Simulation summary

At the PBEsol+D3(BJ) level, Sr3Al2SnO9 in P-3m1 (remark: doubtful: it includes the strain energy of another functional's geometry) shows a formation energy of -2.71 eV per atom.
At the TASK level, a sheet of AuNbS3 in P21/m (2 layers) shows an electron affinity of 5.32 eV.
At the GGA-PBEsol level, a (111)-oriented PuGe3 surface in Pm-3m (7.2 Å slab) (remark: not the ground state) shows a surface energy of 1.05 J/m².
Experimentally, GeBi4Te7 (P-3m1) has a band gap of 0.21 eV (powder, temperature dependence of resistivity in the intrinsic region). At the LAK level, GeBi4Te7 in P-3m1 shows a calculated widest gap near the Fermi level of 0.824 eV and a calculated gap between filled and empty levels of 0.824 eV.